First-principles data

DFT (r2SCAN) gives Sr2Pr2O5 in R-3m (elements: metals) a formation energy E_f of the most favorable swap defect between two different elements of 0.51 eV. DFT (r2SCAN) predicts that C2SbSnTi2V in P3m1, No. 156 has an atomic volume of 16 Å³ per atom. DFT (r2SCAN) predicts that a (001)-oriented CaO9V4 surface in P4/n, No. 85 has an IP of 3.7 eV. r2SCAN+rVV10 gives a neutral In vacancy in In3BiSe in P21/m (In-rich) a formation enthalpy of 0.5 eV. DFT (r2SCAN) gives Ag3CuS3 in P63/m (no spin) a formation energy from the elements of 0.0 eV atom⁻¹. r2SCAN+D4 predicts that BiGaO3 in P4mm, No. 99 has a volumetric mass density of 8.57 g/cc and a signed distance to the hull of all other phases (positive above) of 27 meV/atom. r2SCAN+U gives MnO6Ti2 in Pbcn, No. 60 a volumetric mass density of 4.61 g/cc and a signed distance to the hull of all other phases (positive above) of 22 meV/atom. DFT (r2SCAN) gives Ba2Cu21Mg14Pt8 in P-3m1, No. 164 a surface energy for the energetically favored orientation and termination of 0.14 J/m^2 and a Φ (lowest-energy face, lowest-energy termination) of 1.87 eV. optB86b-vdW gives CsRbAgSeCl in Cmc21 a formation energy from the elements of -1.3 eV atom⁻¹. r2SCAN+U predicts that O12Pd3Ta2Ti2 in C2/m, No. 12 has an atomic volume of 11 Å³ per atom. r2SCAN+U predicts that SrV4O10 in P-1 has a volumetric mass density of 3.89 g/cc and a signed distance to the hull of all other phases (positive above) of -8 meV/atom. DFT (r2SCAN) gives KZr3O2N2 in P63mc a volumetric mass density of 5.90 g/cc, a signed distance to the hull of all other phases (positive above) of 81 meV/atom, a cohesive energy E_c of 6.45 eV atom⁻¹ and a DOS at E_F of 0.47 per eV per atom. the study of adsorption in the RPA (on RPBE's orbitals and r2SCAN+rVV10's structures) predicts that a (011)-oriented Ba3O2Te surface in Immm, No. 71 (sites: 1) has a ΔE_H* (RPA) of 0.12 eV. DFT (r2SCAN) predicts that BaHgSe2 in Pnma, No. 62 has a formation energy from the elements of -1.3 eV atom⁻¹. hybrid DFT (HSE06) predicts that GaKO2 in I-42d, No. 122 has a computed band-gap energy of 4.7 eV. DFT (r2SCAN) predicts that Co2P2Sc in P-3m1, No. 164 has a volumetric mass density of 5.37 g/cc, a cohesive energy E_c of 4.98 eV atom⁻¹ and a DOS at E_F of 0.608 per eV per atom. r2SCAN+rVV10 gives Lu2O13Zr5 in I-4m2, No. 119 a compression modulus of 187 GPa. PBE0 gives CuInS2 in P1, No. 1 a formation energy from the elements of -0.6 eV atom⁻¹. Measurements on CuInS2 (I-42d) find a formation enthalpy of -222 kJ/mol (give or take 0.034, from 902 to 1,110 K, by Knudsen-cell mass spectrometry). hybrid DFT (HSE06) predicts that KLaMnO6W in P21, No. 4 has a computed minimum vertical gap between the valence and conduction bands of 3.46 eV, a volumetric mass density of 6.53 g/cc and a signed distance to the hull of all other phases (positive above) of 6 meV/atom. DFT (r2SCAN) gives CuMo2N3 in P-6m2, No. 187 (rich: N) an E_surf for the lowest-energy termination of the most easily formed face in the N-rich limit of 2.07 J/m^2 and a work function Φ for the most stable facet and termination at the N-rich limit of 7.25 eV. DFT (r2SCAN) gives a (230)-oriented AlLiO4Zn2 surface in Pmn21, No. 31 an E_surf of 1.1 J/m^2. RPBE gives the (001) surface of Ir6Pt2B8IBr2 in P-1 (remark: on (001), next to B and I) an activation barrier E_a for dissociating gaseous H2 on the surface, calculated with the RPBE functional of 0.64 eV and an E_TS for H2 dissociation in RPBE of 0.64 eV. r2SCAN+rVV10 predicts that BiF5In2O2 in Cmc21, No. 36 has a computed band-gap energy of 2.4 eV. r2SCAN+rVV10 predicts that AlO14P4V in P21, No. 4 has a volumetric mass density of 3.06 g/cc, a signed distance to the hull of all other phases (positive above) of 22 meV/atom and a cohesive energy E_c of 5.65 eV atom⁻¹. r2SCANh predicts that Fe4O9Sb2 in Pbam, No. 55 has an atomic volume of 13 Å³ per atom. DFT (r2SCAN) gives AsB7P6 in R3, No. 146 an elastic shear modulus of 168 GPa and a modulus of elasticity in tension of 377 GPa. DFT (r2SCAN) gives a (11-1)-oriented B8K16O21 surface in P1, No. 1 an E_surf of 0.4 J/m^2. DFT (r2SCAN) gives Ga2S3 in Iba2 an atomic volume of 23 Å³ per atom. In the lab, Ga2S3 (Cc) shows a volume of 21.34 Å³/atom (294 K, diffraction). r2SCAN+D4 predicts that the (001) surface of TaMoSb3S4 in P-1 has an E_surf of 0.1 J/m^2. r2SCAN+rVV10 predicts that a neutral I vacancy in Ca15MgBi8I8 in Pc has a change in net magnetic moment per vacancy of 1 Bohr magnetons. DFT (r2SCAN) predicts that a (100)-oriented IrNi surface in Pnma, No. 62 has an E_surf of 2.3 J/m^2. DFT (r2SCAN) predicts that Ca2ClO4V in Pbcm, No. 57 has a total magnetic moment per atom of 0.0 Bohr magnetons per atom.